Simulation summary

MgCdSn2As4 [I-4] / GGA-PBEsol / density 5.035 g/cm³ / average nearest-neighbour interatomic distance 2.617 Å / a 6.098 Å / lattice parameter c 11.95 Å / average distance from the As site to its 4 nearest neighbors 2.623 Å
Fe₇Co [Im-3m, No. 229] / LDA / a 5.511 Å / density 8.928 g/cm³ / average nearest-neighbour interatomic distance 2.386 Å
Zn₂Cd₄Se₃Te₃ [P3m1, No. 156] / HSE06@PBE / calculated minimum direct band gap 0.893 eV
NiAs-type molybdenum mononitride, under uniaxial strain of +3% in the [1-100] direction / GGA-PBE / average lateral strain -0.718 %
lithium fluoride [Fm-3m, No. 225] / GGA-PBE / volume 8.4 Å^3/atom; vs measured: volume 8.17 Å³/atom (diffraction)
PbPdS₂ [Imma, No. 74] / GGA-PBE (remark: doubtful: it includes the strain energy of another functional's geometry) / E_f -0.40 eV per atom
Zn₄SSe₃ [P3m1, No. 156] / AM05 / volume 22.3 Å^3/atom
B2 TaRu [Pm-3m, No. 221] / GGA-PBEsol / density of electronic states g(E) within roughly 0.2 eV on either side of the Fermi level 1.476 states/eV per atom / mean carrier speed at the Fermi energy 3.344 10⁵ m/s
Ge₂Si₃ [Imm2, No. 44], under uniaxial strain of +1% in the [001] direction / PET-OMat-S (machine-learned potential) / volume 21.7 Å^3/atom
CdHgTe₂ [P3m1, No. 156], under 2 GPa pressure / HSE / calculated E_gap 0.58 eV
Ga₃AsSb₂ [I-4m2, No. 119], under uniaxial strain of +2.4% in the [001] direction / GGA-PBE / calculated E_gap 0.00 eV
InGaBSb₃ [Cm, No. 8] / MACE-MPA-0 (machine-learned potential) / Hill-averaged shear modulus GH 20.67 GPa / E_VRH 55.01 GPa
half-Heusler MgCuBi [F-43m, No. 216], +2.25% biaxial strain parallel to (110) / PET-OMAD-S (machine-learned potential) / energy difference ΔE with respect to the unstrained lattice 6.719 meV per atom / average in-plane stress (σxx + σyy)/2 (tensile > 0) 2.168 GPa
TiMoN2 [P-3m1], at 5 GPa / GGA-PBEsol / lowest optical phonon frequency at Γ (imaginary shown as negative) 239.8 cm-1
In8Te2Se3S3 [P3m1] / PBE+D3(BJ) / volume 29.4 Å^3/atom
RuW₂NbO₈ [Cmmm, No. 65] / GGA-PBEsol / density 8.703 g/cm³ / average nearest-neighbour interatomic distance 1.970 Å / a 6.845 Å / b 6.895 Å / lattice parameter c 5.576 Å / average distance from the W site to its 6 nearest neighbors 1.997 Å
Na₅Sb₅P₆H₂ [Cm, No. 8] / GGA-PBE / conduction-band effective mass 0.44 m_e
B₂NP [P3m1, No. 156], +1% [1-100] uniaxial strain, lateral dimensions fixed / GGA-PBEsol (remark: without LO-TO splitting) / top zone-centre optical mode 970 cm-1
cubic BaTiO3 [Pm-3m], +3% uniaxial strain along [001] / GGA-PBE / conduction-band effective mass 0.60 m_e; vs measured: unstrained BaTiO3 (P4mm): electron mass 6.5 m_e
Sn2Ge5Si5 [P1] / GFN1-xTB (tight binding) (remark: without LO-TO splitting) / top zone-centre optical mode 429 cm-1
HfSnO₄ [Cmmm, No. 65], +1% biaxial strain parallel to (001) / LDA / volume 12.2 Å^3/atom
lithium calcium silicate [I-42m, No. 121], under 7.5 GPa pressure / PET-MAD-S 1.6 (machine-learned potential) / volume 9.5 Å^3/atom; vs measured: Li2CaSiO4 (I-42m) at ambient pressure: volume 10.33 Å³/atom (diffraction)
lithium auride [R-3m, No. 166] / GGA-PBEsol / density of electronic states g(E) within roughly 0.2 eV on either side of the Fermi level 0.287 states/eV per atom / mean carrier speed at the Fermi energy 10.16 10⁵ m/s / relative energy E_rel (reference: P2/m structure) 58.14 meV per atom
WMo₃Se₈ [P-6m2, No. 187], +1% [1-100] uniaxial strain, lateral dimensions fixed / r2SCAN+D3(BJ) / calculated E_gap 0.85 eV